Simulation summary

A15 Mo3Si (Pm-3n)
functional: GGA-PBEsol
volume per atom: 14.4 Å³ per atom
lab value: volume = 14.61 Å³/atom (diffraction)

tetragonal WNi4CoFe2 (P4/mmm), 1:1 superlattice
functional: HSE
remark: doubtful
volume per atom: 12.0 Å³ per atom

B27-TiB
functional: r²SCAN
volume per atom: 10.6 Å³ per atom
lab value: volume = 10.67 Å³/atom (diffraction)

trigonal Cu2NaKSe2 (P-3m1)
functional: r²SCAN
volume per atom: 22.0 Å³ per atom

trigonal AlAuNiHf (P-3m1)
functional: GGA-PBEsol
volume per atom: 16.0 Å³ per atom

tetragonal YGe2 (I41/amd)
functional: HSE
volume per atom: 21.6 Å³ per atom

orthorhombic Sn2Ir2Li (Pmmn)
functional: MACE-MPA-0 (machine-learned potential)
volume per atom: 18.4 Å³ per atom

Rb2TiCl5 (P4/mmm)
functional: r²SCAN
volume per atom: 30.9 Å³ per atom